DFT results

Q: What does vdW-DF-C09 give for 2H-TaS2 [P63/mmc]?
A: The volume is 18.8 Å³/atom.
Measurements on it find a volume of 19.18 Å³/atom (diffraction).

Task: estimate the DFT (PBEsol) result for 3C-carborundum.
Answer: volume 10.3 Å³/atom
In experiments on it, the volume is 10.35 Å³/atom (diffraction).

Task: estimate the SevenNet-l3i5 (machine-learned potential) result for antifluorite dirhodium phosphide.
Answer: volume 14.3 Å³/atom
When it is measured, the volume is 13.90 Å³/atom (diffraction).

Task: estimate the MACE-MPA-0 (machine-learned potential) result for MoW [Cmmm] (+0.5% [001] uniaxial strain).
Answer: volume 15.9 Å³/atom

Task: estimate the CHGNet 0.3.0 (machine-learned potential) result for dibarium titanate [I4/mmm].
Answer: volume 15.9 Å³/atom
Experimentally, Ba2TiO4 (P21/c) has a volume of 17.61 Å³/atom (diffraction).

Task: estimate the BLYP result for W2MoN3 [Amm2].
Answer: volume 10.8 Å³/atom

Task: estimate the DFT (PBEsol) result for CaF2-type cobalt disilicide (at 6 GPa).
Answer: volume 12.2 Å³/atom
As measured, CoSi2 (Fm-3m) at ambient pressure has a volume of 12.87 Å³/atom (diffraction).

Task: estimate the DFT-LDA result for VInSe$_{4}$ [Cmmm] (at 5 GPa).
Answer: volume 21.7 Å³/atom

Q: What does DFT (PBE) give for Ge$_{2}$Si [C2/m] (biaxial ε$_{∥}$ = -0.5%, (001) plane)?
A: The volume is 22.5 Å³/atom.

Task: estimate the vdW-DF-C09 result for Pb2ZrNbO6 [P4mm].
Answer: volume 13.8 Å³/atom

Task: estimate the MACE-MPA-0 (machine-learned potential) result for PdSe [Fm-3m].
Answer: volume 18.8 Å³/atom
When PdSe (P42/mbc) is measured, the volume is 19.50 Å³/atom (153 K, diffraction).

Q: What does DFT (PBE) give for Ca2SeTe [R-3m] (-2% biaxial strain in the (10-10) plane)?
A: The volume is 28.8 Å³/atom.

Q: What does DFT (PBE) give for zincblende zinc(II) sulfide [F-43m]?
A: The volume is 20.1 Å³/atom.
As measured, ZnS (F-43m) has a volume of 20.51 Å³/atom (diffraction).

Q: What does EAM (force field) give for NiAl2 [P-3m1] (-0.8% uniaxial strain along [0001])?
A: The volume is 13.4 Å³/atom.

Q: What does PET-OMat-S (machine-learned potential) give for Ti$_{3}$Nb$_{2}$N$_{5}$ [I4/mmm] (+1% [100] uniaxial strain)?
A: The volume is 10.3 Å³/atom.

Task: estimate the r2SCAN meta-GGA result for Sn$_{2}$SeTe [R-3m] (at 6 GPa).
Answer: volume 26.8 Å³/atom

Q: What does r2SCAN meta-GGA give for Pb2ZrTaO6 [P4/mmm]?
A: The volume is 13.9 Å³/atom.

Q: What does SevenNet-l3i5 (machine-learned potential) give for Al$_{2}$LuLaO$_{6}$ [I-42m] (biaxial ε$_{∥}$ = +2%, (001) plane)?
A: The volume is 10.8 Å³/atom.

Task: estimate the DFT (PBEsol) result for In3GaP4 [I-43m].
Answer: volume 19.3 Å³/atom

Task: estimate the DFT-LDA result for SnGe$_{3}$SSe$_{3}$ [Pmm2].
Answer: volume 22.0 Å³/atom

Q: What does DFT (PBE) give for β-cristobalite silicon dioxide [I-42d] (at 7.5 GPa)?
A: The volume is 12.3 Å³/atom.
Measurements on SiO2 (P3221) at ambient pressure find a volume of 12.55 Å³/atom (diffraction).

Task: estimate the PET-OMat-S (machine-learned potential) result for fcc nickel.
Answer: volume 10.8 Å³/atom
In the lab, it shows a volume of 10.94 Å³/atom (293 K, diffraction).

Task: estimate the PBE+D3(BJ) result for titanium(IV) sulfide [P-3m1].
Answer: volume 17.9 Å³/atom
Experimentally, it has a volume of 18.96 Å³/atom (diffraction).

Task: estimate the DFT (PBE) result for Ni$_{2}$CoHf$_{2}$Si$_{4}$ [Imm2] (at 5 GPa).
Answer: volume 15.0 Å³/atom

Task: estimate the PBE+D3(BJ) result for ZrHfSe$_{2}$Te$_{2}$ [Pm].
Answer: volume 26.5 Å³/atom

Task: estimate the PET-OMat-S (machine-learned potential) result for TiHfPb$_{2}$O$_{6}$ [P4mm] (biaxial ε$_{∥}$ = -1%, (001) plane).
Answer: volume 13.9 Å³/atom

Q: What does DFT (PBE) give for cobalt(III) phosphate [P3$_{1}$21]?
A: The volume is 14.5 Å³/atom.

Task: estimate the SCAN result for γ-titanium monoaluminide (at 9 GPa).
Answer: volume 15.0 Å³/atom

Q: What does PET-OMat-S+D3(BJ) (machine-learned potential) give for Y2Sc3N5 [R-3m]?
A: The volume is 12.5 Å³/atom.

Q: What does PET-OMat-S (machine-learned potential) give for YGaLuN$_{3}$ [Imm2]?
A: The volume is 12.8 Å³/atom.

Q: What does DFT (PBEsol) give for CaTi2Ga2 [P4/nmm]?
A: The volume is 20.3 Å³/atom.

Task: estimate the WC result for Sr2N [R-3m] (+1.6% uniaxial strain along [0001]).
Answer: volume 28.3 Å³/atom